First-principles data

Compound  Space group  Case  Theory  Remark  Result  experiment
CsRbNa2H4O4  Cm  -  SevenNet-0 (machine-learned potential)  doubtful: the cell and its end members may not have kept one structure  formation energy referenced to the Pm phases of RbNaH$_2$O$_2$ and CsNaH$_2$O$_2$ -1.287 meV/atom  -
Bi$_2$Sb$_2$TeSe$_5$  -  two-dimensional crystal  PBE+D3(BJ)  -  ionization potential (IP) 5.53 eV  -
rhombohedral CsICl$_2$  No. 166  -  LDA  -  volume 31.4 Å³ per atom  volume = 35.27 Å³/atom (diffraction)
Ni2SiGe  Pmc21  (010) surface, 11.3 Å film  GGA-PBEsol  -  D(E) averaged from about 0.2 eV below to about 0.2 eV above E$_F$ 0.483 states/eV per atom  -
ZrSnTe4  P2/m  sheet, 1 layer  PBE+D3(BJ)  -  ΔH$_f$ -0.33 eV per atom  -
orthorhombic Ca$_2$Mg$_2$CdO$_5$  No. 71  -  GGA-PBEsol  -  D$_{calc}$ 4.513 g/cm³; mean NN distance 2.199 angstrom; lattice parameter a 3.176 angstrom; lattice parameter b 4.593 angstrom; length of lattice vector c 16.20 angstrom; average nearest-neighbor distance around Mg (CN = 6) 2.196 angstrom  -
tetragonal Ti$_2$Sb  No. 139  -  GGA-PBE  -  volume 19.0 Å³ per atom  -
Cd6ZnHgSe8  P1  -  revTPSS  doubtful: it includes the strain energy of another functional's geometry  ΔH$_f$ -0.50 eV per atom  -